DFT results

## AlCu5 [P2/m, monoclinic]
LDA (VWN)+SOC results
electronic density of states near the Fermi level (within about 0.2 eV): 0.277 states/eV per atom

## CrSe (chromium(II) selenide) [P63/mmc, hexagonal]
LDA results
electronic density of states near the Fermi level (within about 0.2 eV): 0.744 states/eV per atom
spin polarization P close to the Fermi level: 1.35 %
largest single-site spin moment (m_max): 2.357 Bohr magnetons
magnetocrystalline anisotropy energy E_MCA (positive favors an easy axis): -0.077 meV per atom
MCA energy density (+ easy axis, − easy plane): -0.793 MJ/m³
M_orb for the most magnetic atomic species: -0.006 Bohr magnetons
lab value: ordered moment = 2.9 μB (powder, for Cr, in the basal plane, neutron diffraction)

## PuGe3 [Pm-3m, cubic]
HSE06 results
remark: not the ground state; doubtful
electronic density of states near the Fermi level (within about 0.2 eV): 0.611 states/eV per atom
elastic tensor component C11: 85.87 GPa
elastic tensor component C12: 125.1 GPa
elastic tensor component C44: 54.86 GPa

## Fe6GaSn [P-6m2]
revTPSS results
electronic density of states near the Fermi level (within about 0.2 eV): 0.640 states/eV per atom
spin polarization P close to the Fermi level: -21.13 %
largest single-site spin moment (m_max): 2.330 Bohr magnetons